Simulation summary

When SrAg5 (P6/mmm) is calculated with PBEsol, the phonon-limited basal-plane resistivity at 300 K is 9.668 micro-ohm cm, the c-axis resistivity due to electron-phonon scattering at 300 K is 4.746 micro-ohm cm, the electron-phonon coupling constant λ is 0.241 and the electronic MFP λ_e (T = 300 K) is 16.56 nm.
When Ti2AlC MAX phase (P63/mmc) (+3% biaxial strain in the (0001) plane) is calculated with r2SCAN, the phonon-limited basal-plane resistivity at 300 K is 9.805 micro-ohm cm, the c-axis resistivity due to electron-phonon scattering at 300 K is 36.30 micro-ohm cm, the electron-phonon coupling constant λ is 0.173 and the electronic MFP λ_e (T = 300 K) is 13.88 nm. As measured, unstrained Ti2AlC (211 MAX phase, P63/mmc) has a resistivity of 36 μΩ cm (300 K).
We ran PBEsol on ZrNbC2 (P4/nmm) (2 + 2 superlattice) and found that its phonon-limited basal-plane resistivity at 300 K is 38.36 micro-ohm cm, its c-axis resistivity due to electron-phonon scattering at 300 K is 24.88 micro-ohm cm, its electron-phonon coupling constant λ is 0.766 and its electronic MFP λ_e (T = 300 K) is 3.787 nm. When Zr0.5Nb0.5C (alloy, Fm-3m) is measured, the resistivity is 68 μΩ cm (before irradiation).
We ran PBEsol on NiAs-type PtSn (P63/mmc) (-2.4% biaxial strain in the (0001) plane) and found that its phonon-limited basal-plane resistivity at 300 K is 6.732 micro-ohm cm, its c-axis resistivity due to electron-phonon scattering at 300 K is 13.70 micro-ohm cm, its electron-phonon coupling constant λ is 0.364 and its electronic MFP λ_e (T = 300 K) is 13.59 nm.
When CuRu3 (P-6m2) (on the lattice of MoRu3) is calculated with PBEsol, the phonon-limited basal-plane resistivity at 300 K is 10.62 micro-ohm cm, the c-axis resistivity due to electron-phonon scattering at 300 K is 17.41 micro-ohm cm, the electron-phonon coupling constant λ is 0.410 and the electronic MFP λ_e (T = 300 K) is 6.232 nm.
We ran r2SCAN on TaMoN (P3m1) (remark: doubtful) and found that its phonon-limited basal-plane resistivity at 300 K is 72.21 micro-ohm cm, its c-axis resistivity due to electron-phonon scattering at 300 K is 47.88 micro-ohm cm, its electron-phonon coupling constant λ is 2.474 and its electronic MFP λ_e (T = 300 K) is 1.248 nm.
When fcc calcium metal (-3% biaxial strain in the (001) plane) is calculated with PBEsol, the phonon-limited basal-plane resistivity at 300 K is 11.56 micro-ohm cm, the c-axis resistivity due to electron-phonon scattering at 300 K is 11.46 micro-ohm cm and the electronic MFP λ_e (T = 300 K) is 14.51 nm. In the lab, unstrained Ca (Fm-3m) shows a resistivity of 3.43 μΩ cm (293 K) and a resistivity of 3.36 μΩ cm (293 K).
We ran PBEsol on TiP-type zirconium monoarsenide (-1% biaxial strain in the (0001) plane) (remark: doubtful: the k-mesh, or the interpolation on it, may be too coarse) and found that its phonon-limited basal-plane resistivity at 300 K is 26.51 micro-ohm cm, its c-axis resistivity due to electron-phonon scattering at 300 K is 36.70 micro-ohm cm, its electron-phonon coupling constant λ is 0.225 and its electronic MFP λ_e (T = 300 K) is 10.39 nm. In the lab, unstrained ZrAs (P63/mmc) shows a resistivity of 393 μΩ cm (powder, 300 K, four-lead).